Computed values

compound & symmetry & case & method & remark & volume [Å³/atom] & experiment \\
\hline
NiCO3 & R-3c & spins alternating (10-10) planes & GGA-PBE & - & 9 & NiCO3 (R-3c): volume 9.05 Å³/atom (diffraction) \\
KI & P6$_3$/mmc & under an applied pressure of 1 GPa & GGA-PBE & - & 43 & KI (Fm-3m) at ambient pressure: volume 44.09 Å³/atom (diffraction) \\
WSSe & R3m & - & PBE+D3(BJ) & - & 19 & - \\
Ag$_9$CuIn$_2$Sn$_4$ & Cm & uniaxial [100] strain of +3% & MACE-MPA-0 (machine-learned potential) & - & 20 & - \\
NbC & P-6m2 & - & PET-MAD-S 1.6 (machine-learned potential) & - & 12 & NbC (Fm-3m): volume 11.16 Å³/atom (diffraction) \\
tetragonal SrTiO3 & I4/mcm & - & PET-OMat-S (machine-learned potential) & - & 12 & volume 11.84 Å³/atom (diffraction) \\
Ni$_3$Ag$_3$Sn$_2$ & Amm2 & - & vdW-DF-cx & - & 16 & - \\
NaGe$_5$ & P-42$_1$m & - & MACE-MPA-0 (machine-learned potential) & - & 22 & - \\
BaSrTi$_2$O$_6$ & Imm2 & uniaxial [100] strain of +2.4% & PET-MAD-S 1.6 (machine-learned potential) & - & 13 & - \\
AlB$_3$As$_4$ & Pmm2 & - & rev-vdW-DF2 & - & 20 & - \\
AlB$_3$P$_4$ & P-43m & uniaxial [111] strain of +1% & GGA-PBEsol & - & 14 & - \\
Ti2SSe3 & P3m1 & - & GFN1-xTB (tight binding) & doubtful: it relaxed to a cell whose proportions differ from the given one's by over 8% & 19 & - \\